Computed values

## ordered InSe0.5S0.5 in P-6m2
PBE+D3 results
formation energy: -0.56 eV per atom

## AlCoO3 in Pm-3m
GGA-PBEsol results
formation energy: -0.91 eV per atom

## F2I2PbSn in P4mm
GGA-PBEsol results
remark: doubtful: it includes the strain energy of another functional's geometry
formation energy: -1.51 eV per atom

## MgZnO2 in P3m1
GGA-PBEsol results
remark: doubtful: it includes the strain energy of another functional's geometry
formation energy: -2.05 eV per atom

## BaHfO2S in P4mm
GGA-PBE results
formation energy: -2.82 eV per atom

## Si5GeP8 in Pm
GGA-PBEsol results
remark: doubtful: it includes the strain energy of another functional's geometry
formation energy: 0.03 eV per atom

## CdHfO3 in R32
GGA-PBE results
formation energy: -2.50 eV per atom

## ordered CoGe0.4Si0.6 in C2/m
GGA-PBE results
remark: doubtful: it includes the strain energy of another functional's geometry
formation energy: -0.22 eV per atom

## As2CdGa2 in Cmmm
MS2 results
remark: doubtful: it includes the strain energy of another functional's geometry
formation energy: 0.12 eV per atom

## A-type O3Y2
r²SCAN results
formation energy: -3.88 eV per atom
experimental value: O3Y2 (cubic, Ia-3): formation enthalpy -1905 kJ/mol (thermochemical tables)

## C2MoSi in P3m1, P3m1 site ordering, fraction of unlike pairs = 38%
GGA-PBEsol results
remark: doubtful: it includes the strain energy of another functional's geometry
formation energy: 0.24 eV per atom

## Na2TaNbO6 in Fm-3m
revTPSS results
formation energy: -2.53 eV per atom